First-principles data

ZrTiSe4, sheet, +0.8% biaxial strain in its plane
functional: PET-OMat-S (machine-learned potential)
lowest optical phonon at the zone centre (negative if imaginary): -91.87 cm⁻¹

β-tungsten monoboride, +1.5% [001] uniaxial strain
functional: PBEsol
density of states within about 0.2 eV of the Fermi level: 0.394 states/eV per atom
mean Fermi velocity: 6.661 10⁵ m/s

anatase titanium(IV) oxide (space group No. 141)
functional: PBEsol
volume: 11.4 Å³/atom
observed: volume 11.37 Å³/atom (298 K, diffraction)

alpha-quartz-type ferric orthophosphate (space group No. 152), -1.5% biaxial strain in (11-20), no Poisson relaxation
functional: PBE0
remark: not the ground state
theoretical band gap: 4.81 eV

MgHfTa2O8 (space group No. 3), same cell size and shape as MgTiTa2O8
functional: PBEsol
bulk modulus: 206 GPa

YScIn2N4 (space group No. 8)
functional: PBE
energy relative to the C2/m order: 8.066 meV/atom

Cr2ZrCN2 (space group No. 107), (001) biaxial strain, ε = -2.4%
functional: PET-OMat-S (machine-learned potential)
energy relative to the unstrained cell: 15.10 meV/atom
mean in-plane stress, positive in tension: -8.985 GPa

Ga8P5As3 (space group No. 6)
functional: LDA
energy of formation: -0.37 eV/atom

MgZnSi2O6 (space group No. 8), +2% [010] uniaxial strain
functional: rigid-ion Morse (force field)
energy relative to the unstrained cell: 3.593 meV/atom
uniaxial stress, positive in tension: 5.683 GPa

molybdenum(IV) telluride (MoTe2), atomically thin sheet
functional: HSE06
remark: doubtful: this k-mesh is coarse for a metal
work function: 4.64 eV

MgZn3S3Se (space group No. 160)
functional: PBE
mean electron mass: 0.17 m_e

AlTaO4 (space group P2/c)
functional: r²SCAN
remark: doubtful: it includes the strain energy of another functional's geometry
energy relative to the P-4m2 structure: -215.2 meV/atom

PdAuAg6 (space group No. 123), (001) biaxial strain, ε = -2.4%
functional: LDA
theoretical band gap: 0.00 eV

Pd2NiSb (space group No. 51)
functional: PBE
net moment: 0.00 μB/atom

La2Ru3Pt3B4 (space group P6/mmm)
functional: PET-OMat-S (machine-learned potential)
lowest optical phonon at the zone centre (negative if imaginary): 57.08 cm⁻¹

PbGeS2 (space group Pmc21), -1.5% uniaxial strain along [100]
functional: r2SCAN+rVV10
hole mass (harmonic mean over directions): 3.200 m_e

elpasolite Rb2KCrF6
functional: PBE
net moment: 0.30 μB/atom

lead zirconate titanate 50/50 (Pb2ZrTiO6) (space group No. 107), (100) biaxial strain, ε = -2%
functional: HSEsol
theoretical smallest direct gap: 3.556 eV

Ba2SrTi3O9 (space group No. 25)
functional: r²SCAN
mean electron mass: 0.66 m_e

Ag2CrI6O18 (space group No. 148)
functional: r²SCAN
net moment: 0.07 μB/atom

CaNi7Cd2In4 (space group No. 72)
functional: PBE
largest spin moment on one atom: 0.000 μB

MnCo (space group Pm-3m)
functional: r²SCAN
volume: 11.5 Å³/atom

In5GaAs2P4 (space group No. 1), -3% [010] uniaxial strain
functional: PBEsol
theoretical smallest direct gap: 0.302 eV

RuFe (space group No. 221)
functional: PBEsol
density of states within about 0.2 eV of the Fermi level: 1.259 states/eV per atom
mean Fermi velocity: 4.099 10⁵ m/s
spin polarisation near the Fermi level: -24.34 %
largest spin moment on one atom: 2.361 μB
energy relative to the Cmmm structure: -92.39 meV/atom